DFT results

Task: estimate the PET-MAD-S 1.6 (machine-learned potential) result for Pb4GeSe5 in I4.
Answer: volume 28.6 Å³ per atom

Task: estimate the DFT (PBEsol) result for Co₄Ni₃Pt₃ in P3m1.
Answer: mean density of states in a window of roughly ±0.2 eV centred on EF 1.163 states/eV per atom, electron spin polarization in an energy window around EF -69.57 % and highest spin magnetic moment among all atomic sites 1.899 μ_B

Task: estimate the PET-OMat-S (machine-learned potential) result for Ag₃Sr in R-3m.
Answer: second-order elastic constant C44 12.99 GPa, ν_VRH 0.316, isotropic aggregate VP 2.914 km s⁻¹, aggregate shear-wave velocity VS 1.512 km s⁻¹ and Debye temperature ΘD from the average sound velocity 171.0 K

Q: What does DFT (PBEsol) give for Ag₂Ba₂InS₂Se₄Y in C2/m (uniaxial strain ε = +0.75% along [100])?
A: The computed minimum direct band gap is 0.559 eV.

Q: What does DFT (PBEsol) give for LuCl₃ (lutetium trichloride) in P6₃/m?
A: The computed band gap is 3.75 eV.

Task: estimate the r2SCAN meta-GGA result for HgSc₂Zr in P4/mmm (with the lattice vectors of MgSc₂Zr).
Answer: mean density of states in a window of roughly ±0.2 eV centred on EF 1.041 states/eV per atom and mean carrier speed at the Fermi energy 2.501 10⁵ m/s

Task: estimate the r2SCAN+D3(BJ) result for SSeSn in R3m (remark: doubtful: it relaxed to a cell whose proportions differ from the given one's by over 8%).
Answer: computed band gap 0.29 eV
Measurements on SSeSn (alloy, P-3m1) find a band gap of 1.59 eV (nanostructure, diffuse reflectance).

Task: estimate the optPBE-vdW result for CuFeGa₂Ir₂Ti₂ in P-4m2 (P-4m2 ordered phase, 67% dissimilar pairs) (remark: doubtful: it includes the strain energy of another functional's geometry).
Answer: energy per atom referenced to the P-4m2-ordered phase with 100% unlike pairs 35.65 meV atom⁻¹

Task: estimate the DFT-LDA result for I₄P₃SbZn₄ in Cm (remark: doubtful: it includes the strain energy of another functional's geometry).
Answer: formation energy from the elements -0.47 eV atom⁻¹

Task: estimate the HSE06 hybrid DFT result for Hg₄Mg₃STe₆ in R3m.
Answer: computed band gap 0.88 eV

Task: estimate the r2SCAN meta-GGA result for CoCuNi₂Sn₄ in P3m1 (shear strain of +1.12% between the [0001] and [11-20] directions).
Answer: mean density of states in a window of roughly ±0.2 eV centred on EF 0.555 states/eV per atom, strain-induced change in total energy 0.500 meV atom⁻¹ and shearing stress (τ) 0.827 GPa

Task: estimate the r2SCAN meta-GGA result for FeMn₅ in Cm (ε_biax = -0.8% in the (100) plane).
Answer: a-axis length 9.020 Å, b lattice parameter 2.430 Å, length of lattice vector c 5.766 Å, ρ 8.960 g/cm³, ⟨dNN⟩ 2.396 Å and shortest Mn nearest-neighbour distance 2.388 Å